First-principles data

antiperovskite Li3OF in Pm-3m, No. 221 was studied in HSE06@PBE, where its calculated energy gap equals 6.61 eV.
Within PBE+rVV10L, rock-salt InN in Fm-3m is found to have a mean density of states in a window of roughly ±0.2 eV centred on E_F of 0.014 states/eV per atom.
rutile magnesium fluoride in P42/mnm, No. 136 was studied in PBE, where its harmonic average of the effective mass of holes over crystal directions equals 3.106 m0.
Within PBE, TaSbO5 in Pm, No. 6 ((100) in-plane biaxial strain of -1.6%) is found to have a m_e* of 0.49 m0.
Within PBEsol, zinc-blende beryllium sulphide is found to have a cell volume per atom of 14.1 A^3/atom.
PbVO3 in P4mm (spins alternating (110) planes) was studied in PBE+D3(BJ), where its magnetic moment per atom equals 0.00 Bohr magnetons per atom.
Within GW (G₀W₀@PBEsol), Sc2InN3 in I4/mmm (-1.5% biaxial strain in the (001) plane) is found to have a calculated smallest direct gap of 1.684 eV.
In experiments on unstrained Bi2Te3 (hexagonal, R-3m), a = 4.383, c = 30.487 Å. In experiments on unstrained Bi2Te3 (tetradymite, R-3m), the density is 7.7 g/cm³. Within PBE+D3(BJ), bismuth(III) telluride (Bi2Te3) in R-3m, No. 166 ((0001) in-plane biaxial strain of -2%) is found to have an a-axis length of 4.300 Å, a cell length c of 30.93 Å, a density ρ of 8.056 g cm⁻³, a mean distance to the closest neighbouring atom of 3.087 Å, a minimum first-shell distance around Bi of 3.053 Å and a longest Bi–neighbour distance in the first coordination sphere of 3.226 Å.
Experimentally, unstrained HfO2 (P21/c) has a volume of 11.53 Å³/atom (diffraction). Within PBEsol, monoclinic hafnium dioxide ((010) in-plane biaxial strain of +1%) is found to have a cell volume per atom of 11.5 A^3/atom.
Experimentally, GaN (wurtzite, P63mc) at ambient pressure has a band gap of 3.39 eV (298 K). Within GW (G₀W₀@PBE), wurtzite GaN in P63mc (at 4 GPa) is found to have a calculated smallest direct gap of 3.089 eV.
Within PET-OMat-S (machine-learned potential), Sn2FeNbO6 in Amm2, No. 38 is found to have a lowest Γ-point phonon frequency excluding acoustic modes (imaginary reported as negative) of 72.56 cm^-1.
Experimentally, unstrained SiC (4H, P63mc) has a band gap of 3.26 eV (indirect). Within PBE+D3(BJ), 14H-silicon carbide ((0001) in-plane biaxial strain of +1.6%) is found to have a calculated energy gap of 1.73 eV.
Within rev-vdW-DF2, Zn3Cu2O4Cl2 in I4/mmm, No. 139 is found to have a calculated energy gap of 0.00 eV.
SrHfZn6Ge3 in P-6 was studied in PET-OMat-S (machine-learned potential) (remark: without LO-TO splitting), where its highest Γ-point phonon frequency equals 211 cm^-1.
Within PET-OMAD-S (machine-learned potential), PtPdTe2Se2 in Pm (remark: without LO-TO splitting) is found to have a highest Γ-point phonon frequency of 202 cm^-1.
HfZrCN in R3m, No. 160 ((0001) in-plane biaxial strain of +3%) was studied in PBE, where its mean density of states in a window of roughly ±0.2 eV centred on E_F equals 0.242 states/eV per atom and its mean magnitude of the group velocity on the Fermi surface equals 8.366 10⁵ m/s.